| crystal | symmetry | system | theory | remark | result | measured |
|---|---|---|---|---|---|---|
| monoclinic Ge3SiO8 | C2/m, no. 12 | uniaxial [100] strain of +2.25%, laterally clamped | DFT (PBEsol) | - | ⟨d_NN⟩ 1.836 Å; d_min(O–first shell) 1.791 Å; longest O–neighbour distance in the first coordination sphere 1.953 Å | - |
| rhombohedral Sc2Y3In3O12 | R3, no. 146 | - | RPBE | - | electron band mass 0.42 m₀ | - |
| TaNbCo3Ga | P-6m2 | -1.6% uniaxial strain along [0001] | DFT (PBE) | - | a-axis length 4.931 Å; c lattice constant 7.549 Å; calculated density 10.87 g/cc; ⟨d_NN⟩ 2.487 Å; d_min(Ga–first shell) 2.398 Å; longest Ga–neighbour distance in the first coordination sphere 2.400 Å | - |
| tetragonal KMgAs | P4/nmm, no. 129 | in the KMgSb lattice | PBEsol+D3(BJ) | - | electron band mass 0.12 m₀ | - |
| tetragonal lead titanate | P4mm, no. 99 | - | DFT-LDA | - | atomic volume 12.0 Å³ per atom | volume = 12.62 Å³/atom (298 K, diffraction) |
| tetragonal calcium titanate perovskite | - | - | HSE06 hybrid DFT | - | theoretical energy band gap 3.75 eV | CaTiO3 (Pnma): band gap = 3.5 eV (powder) |
| α-chromia | - | - | DFT (PBEsol) | - | calculated density 5.277 g/cc; ⟨d_NN⟩ 1.956 Å; a-axis length 4.971 Å; c lattice constant 13.41 Å; average distance from the Cr site to its 6 nearest neighbors 1.985 Å | density = 5.21 g/cm³ (corundum), a = 4.954, c = 13.584 Å (hexagonal) |
| orthorhombic TaWC2 | Pmm2, no. 25 | - | DFT (PBEsol) | - | density of states N(E) averaged over approximately E_F ± 0.2 eV 0.616 states/eV per atom; average electron speed at the Fermi level 3.679 10⁵ m/s | - |
| rhombohedral lead metaniobate | R3, no. 146 | under biaxial strain of +0.5% in the (0001) plane | DFT (PBE) | doubtful | electron band mass 6.75 m₀ | - |
| tetragonal LiSnC3 | P4mm, no. 99 | in the LiSnO3 lattice | DFT (PBEsol) | - | density of states N(E) averaged over approximately E_F ± 0.2 eV 0.318 states/eV per atom | - |
| monoclinic In4P3As | Cm, no. 8 | under biaxial strain of -1% in the (010) plane | GFN1-xTB (tight binding) | - | atomic volume 26.6 Å³ per atom | - |
| rhombohedral ZrSSe | R3m, no. 160 | - | PET-OMat-S (machine-learned potential) | - | atomic volume 25.3 Å³ per atom | - |